Computed values

We ran PBEsol on Au3 Cu3 Sn2 [Amm2, orthorhombic] (-3% uniaxial strain along [010]) and found that its calculated band gap is 0.0 eV.

We ran GFN1-xTB (tight binding) on VCo3Si8 [Cmmm] (remark: without LO-TO splitting) and found that its top zone-centre optical mode is 407 cm-1.

When Ge1 O8 Si1 W2 [Pm, monoclinic] is calculated with SevenNet-l3i5+D3(BJ) (machine-learned potential) (remark: doubtful: it relaxed to a cell whose proportions differ from the given one's by over 8%), the bulk modulus K is 244 GPa.

We ran PBE on Ti4IrPd3 [P4/mmm] and found that its average DOS within approximately ±0.2 eV of the Fermi level is 1.305 states/eV per atom.

We ran r2SCAN on cubic perovskite CsPbBr₃ (+1.6% uniaxial strain along [111]) and found that its hole effective mass (harmonic mean over directions) is 0.180 mₑ, its total energy per atom referenced to zero strain is 0.405 meV atom⁻¹ and its stress along the uniaxial loading direction (positive for tension) is 0.211 GPa. Measurements on unstrained CsPbBr3 (Pnma) find a hole mass of 0.24 m_e (single crystal, angle-resolved photoelectron spectroscopy).

We ran PBEsol on 21R-SiC and found that its heat of formation is 0.4 eV atom⁻¹. When SiC (phase not stated) is measured, the formation enthalpy is -15 kcal/mol (298 K).

When MoReS4 [P-6m2] is calculated with vdW-DF-cx, the average DOS within approximately ±0.2 eV of the Fermi level is 0.570 states/eV per atom.

When tetragonal PbTiO3 [P4mm] is calculated with PBE, the calculated band gap is 1.7 eV.

We ran r2SCAN on Hf1 O8 Si1 Zr2 [Cmmm, orthorhombic] and found that its hole effective mass (harmonic mean over directions) is 2.289 mₑ.

We ran PET-OMAD-S (machine-learned potential) on Al1 La2 O6 Ru1 [P4/mmm, tetragonal] (at 8 GPa) and found that its cell volume per atom is 11 Å3/atom.

We ran PBE on Co2 Pd1 Pt1 Si2 [P4̄m2, tetragonal] (+4.5% uniaxial strain along [001], other dimensions held) and found that its average distance from each atom to its closest neighbor is 2.386 Å, its minimum distance from Pd to its nearest neighbors is 2.528 Å and its longest center-to-vertex distance in the Pd coordination polyhedron is 2.853 Å.

When I1 Mg1 Sc1 Se2 [I4̄m2, tetragonal] (+1.5% shear strain between [001] and [100]) is calculated with HSE06, the calculated minimum direct energy gap is 2.775 eV.

When Cd2 Se1 Te1 [R3m, rhombohedral] is calculated with B3PW91, the calculated minimum direct energy gap is 1.117 eV.

We ran PET-OMat-S (machine-learned potential) on InGa3Sb4 [R3m] and found that its Hill-averaged shear modulus G_H is 23.26 GPa, its E_Hill is 58.39 GPa, its stiffness matrix element C11 is 73.30 GPa, its stiffness matrix element C12 is 24.47 GPa, its stiffness matrix element C13 is 19.77 GPa and its stiffness matrix element C33 is 83.43 GPa.

When InAlO3 [R-3c] is calculated with MACE-MPA-0 (machine-learned potential), the stiffness matrix element C44 is 77.75 GPa, the Hill-averaged Poisson ratio is 0.370, the longitudinal acoustic velocity (polycrystalline average) is 6.278 km s⁻¹, the isotropic aggregate V_S is 2.848 km s⁻¹ and the Debye temperature from elastic constants is 439.9 K.

When Co2 Fe4 Ni1 Pt1 [Amm2, orthorhombic] (-2.4% uniaxial strain along [100]) is calculated with PBEsol, the cell volume per atom is 11 Å3/atom.

When Ge2 Hf1 N4 O2 Si1 [P1, triclinic] is calculated with PBEsol, the conduction-band effective mass is 0.44 mₑ.

We ran PBE0 on Al1 Ga1 O6 Sc2 [Cm, monoclinic] (at 2.5 GPa) and found that its calculated band gap is 6.2 eV.

When Ag1 F2 I2 Y1 [R3m, rhombohedral] is calculated with SevenNet-l3i5+D3(BJ) (machine-learned potential) (remark: without LO-TO splitting), the top zone-centre optical mode is 529 cm-1.

When NbMoS2Se2 [P-6m2] is calculated with PBE+D3(BJ), the mass per unit volume is 5.941 g cm⁻³, the average distance from each atom to its closest neighbor is 2.499 Å, the a is 3.277 Å, the cell parameter along the c axis is 12.35 Å and the avg. NN distance at the Nb site (6 neighbors) is 2.569 Å.

When Ga2SeS [P63mc] (-1.5% biaxial strain in the (0001) plane, other dimensions held) is calculated with r2SCAN+D4, the hole effective mass (harmonic mean over directions) is 0.413 mₑ, the total energy per atom referenced to zero strain is 5.019 meV atom⁻¹ and the average in-plane stress (σ_xx + σ_yy)/2 (tensile > 0) is -2.399 GPa.

We ran PBE on a sheet of SnGeTe2 (remark: doubtful) and found that its ionization potential (IP) is 4.3 eV.

We ran LDA (VWN) on Bi1 Si3 [Im3̄m, cubic] (+2% biaxial strain in the (001) plane) and found that its average DOS within approximately ±0.2 eV of the Fermi level is 0.567 states/eV per atom.

We ran GW (G0W0@PBE) on cubic diamond (C) (+5.4% shear strain between [110] and [001]) and found that its calculated minimum direct energy gap is 6.390 eV. In experiments on unstrained C (diamond, Fd-3m), the smallest direct gap is 7.02 eV (single crystal, 295 K, type IIb, optical).